DFT results

silver(I) fluoride (space group P6₃/mmc), (101̄0) slab, 13.2 Å slab by DFT (r2SCAN) -> vacuum work function 5.33 eV
Ta₄Mn₅NbNi₂ (space group C2/m) by PET-OMat-S (machine-learned potential) -> average volume per atom 13.7 A^3/atom
Ta₄CoSi (space group I422) by PBEsol+DMFT -> maximum dynamically screened moment of a d shell in the paramagnetic state 0.136 μ_B, highest instantaneous on-site magnetic moment of the d electrons 1.468 μ_B, quasiparticle mass enhancement factor m*/mb 1.067
Cu₂BiO₄ (space group C2/c), Te_Bi, 1 of 4 replaced by DFT (PBEsol) (remark: doubtful: it relaxed to a cell whose proportions differ from the given one's by over 8%) -> substitutional energy 1.04 eV
tetragonal silicon disulfide, Zn_Si, 1 of 8 replaced by DFT (PBEsol) -> total magnetization of the cell 2 μ_B, highest spin moment of any atom 0.164 μ_B
Y₂S₂Te (space group Immm) by B3LYP -> calculated bandgap energy 3.03 eV
Ca₆Pd₂Ge (space group P6̄2m), (101̄0) slab, 20.1 Å slab by BEEF-vdW -> calculated bandgap energy 0.00 eV
Heusler Co₂FeSi, Ag_Fe, 1 of 8 replaced by DFT (r2SCAN) -> density of electronic states g(E) within roughly 0.4 eV on either side of the Fermi level 0.230 states/eV per atom, spin polarization near the Fermi level 40.57 %, total magnetization of the cell 41 μ_B, highest spin moment of any atom 3.075 μ_B
Sr₂Ca₂Mg (space group I4/mmm) by MACE-MPA-0 (machine-learned potential) -> average volume per atom 42.8 A^3/atom
Ca₆NiSb₂ (space group P6̄2m) by DFT (PBEsol) -> density of electronic states g(E) within roughly 0.4 eV on either side of the Fermi level 0.602 states/eV per atom
In₄NP₃ (space group Amm2), V_N⁰, calculated in a cell of 32 atoms by DFT (r2SCAN) -> average outward breathing displacement of the defect's nearest neighbours 0.191 Å, max. displacement of host atoms 0.507 Å
Ca₃Hg₂As₂P₂ (space group Cm) by DFT (LDA) (remark: doubtful: it includes the strain energy of another functional's geometry) -> formation energy referenced to the C2/m phases of Ca₃Hg₂As₄ and Ca₃Hg₂P₄ 7.478 meV atom⁻¹
MgMo₂Si₂ (space group P4/mbm), (100) slab, 13.2 Å slab by HSEsol -> density of electronic states g(E) within roughly 0.2 eV on either side of the Fermi level 0.376 states/eV per atom
YSc₃Ni₄ (space group R3̄m), (101̄0) slab, 5.1 Å slab by DFT (r2SCAN) -> specific surface energy 1.49 J m-2
Y₂CoIn₈ (space group Cmmm), Hf_Y, 1 of 6 replaced by DFT (r2SCAN) -> cell length a 6.427 Å, unit-cell parameter b 6.445 Å, c-axis lattice parameter 12.01 Å, doped-site bond distance d_avg, averaged over the 12 nearest neighbours 3.179 Å, change in average atomic volume -1.325 %
SrSnP₂O₈ (space group C2/m), Si_P, 1 of 6 replaced by HISS -> calculated gap between the highest occupied and lowest unoccupied levels 3.572 eV, total magnetization of the cell 1 μ_B, highest spin moment of any atom 0.750 μ_B
CaSnO3 (space group R-3) by hybrid DFT (HSE06) -> cell length a 5.501 Å, c-axis lattice parameter 15.36 Å; vs observed: a = 5.487, c = 15.287 Å (diffraction)
CsCeCuS₃ (space group Cmcm), Pr_Ce, 1 of 6 replaced by HISS (remark: doubtful) -> calculated max. energy gap near EF 1.645 eV, calculated gap between the highest occupied and lowest unoccupied levels 0.614 eV
Ge (space group P43212) by PET-OMAD-S (machine-learned potential) -> average volume per atom 20.2 A^3/atom; vs observed: volume 20.45 Å³/atom (diffraction)
B1 indium(III) arsenide, Si_As, doped with 12.5% silicon by DFT (r2SCAN) -> density of electronic states g(E) within roughly 0.4 eV on either side of the Fermi level 0.485 states/eV per atom
ZrOTe (space group P4/nmm), freestanding sheet, 1 monolayer by HISS+SOC -> calculated bandgap energy 1.48 eV
Sc₂Ni₂Zn, slab cut parallel to the (010) plane, thickness t ≈ 8 Å (ordered-cell indices), Ir substitution at the outermost Ni sites by DFT (PBEsol) -> average nearest-neighbour interatomic distance 2.450 Å, height difference Δz between the highest and lowest atoms 7.122 Å, distance from a substituted site to the nearest host atom in the film 2.294 Å
Hf₂Cr₃Mn (space group R3̄m), V_Hf⁰, calculated in a cell of 24 atoms by hybrid DFT (HSE06) -> density of electronic states g(E) within roughly 0.4 eV on either side of the Fermi level 0.629 states/eV per atom
ordered InP₀.₅As₀.₅ (space group Cm), (010) slab, 4.2 Å slab by HSE12 -> ionization energy 5.80 eV
Ni₂AgIn (space group P3̄m1), (101̄0) slab, 10.2 Å slab by DFT (PBEsol) -> specific surface energy 1.43 J m-2
YHBrI (space group R3m) by HSEsol -> calculated bandgap energy 4.01 eV
K₃Sb₂ (space group C2/c), (110) slab, 6.4 Å slab by hybrid DFT (HSE06) (remark: doubtful: it includes the strain energy of another functional's geometry) -> specific surface energy 0.12 J m-2
Sc₃Zn₄Si₂ (space group P6̄2m), (101̄0) slab, 11.1 Å slab by DFT (PBEsol) -> density of electronic states g(E) within roughly 0.2 eV on either side of the Fermi level 0.412 states/eV per atom
HfAu (space group Pmma) by hybrid DFT (HSE06) (remark: doubtful: it relaxed to a cell whose proportions differ from the given one's by over 8%) -> average volume per atom 19.5 A^3/atom
Zr₂TaGe₂ (space group P4/mbm) by DFT (r2SCAN) -> ΔEf -0.79 eV atom⁻¹
Co₃Ag₂Cu₂ (space group R3m), (112̄0) slab, 5.2 Å slab by DFT (PBEsol) -> average nearest-neighbour interatomic distance 2.408 Å, slab thickness between the outermost nuclei 4.401 Å, shortest interatomic contact 2.244 Å
La₂Ni₃ (space group Cmce) by PET-OMat-S (machine-learned potential) -> ΔEf -0.33 eV atom⁻¹